monoclinic Ca2I3Br in C2/m by PET-OMat-S (machine-learned potential) => volume per atom 40.7 Å3/atom
CoCu2 in Fm-3m, (110) surface, 7.8 Å film by PBEsol => magnetic moment 0.66 μB per atom
monoclinic TiIrSi2 in P21/m, (100) face, thickness t = 9.2 Å by LDA => average DOS within approximately ±0.2 eV of the Fermi level 0.675 states/eV per atom
orthorhombic strontium plumbate (SrPbO3) in Imma by PBEsol => Debye temperature from elastic constants 329.1 K
hexagonal NbSiC2 in P63mc by SevenNet-l3i5 (machine-learned potential) => minimum optical phonon frequency ω_min at the Γ point (imaginary modes negative) 74.98 cm⁻¹
hexagonal indium monosulfide (InS) in P63/mmc, 2D form, number of layers: 3 by r2SCAN+D3(BJ) => electron affinity 4.66 eV
tetragonal SrGa4 in I4/mmm by PBE => volume per atom 22.1 Å3/atom; vs lab value: volume = 21.19 Å³/atom (diffraction)
monoclinic Ge2SiN4 in P21/m, (010) face, thickness t = 4.5 Å by HSE06@PBE => calculated E_g (direct) 1.740 eV
InAs in P3m1 by HSE06 => calculated maximum gap around the Fermi energy 0.604 eV, calculated energy gap between occupied and unoccupied states 0.604 eV; vs lab value: InAs (zincblende, F-43m): band gap = 0.35 eV (300 K)
trigonal Mo4S5Se3 in P3m1, V_{Mo}⁰ (site 2 of 4), 36-site supercell by LDA => calculated energy gap between occupied and unoccupied states 0.000 eV
Ge2SSe3, 2D form by PBE (remark: doubtful) => work function 5.48 eV
WMoS2Se2 in P1 by PBE0@PBE => calculated maximum gap around the Fermi energy 2.012 eV, calculated energy gap between occupied and unoccupied states 2.012 eV; vs lab value: WMoS2Se2 (alloy, P63/mmc): optical gap = 1.74 eV (nanostructure, UV-Vis absorbance)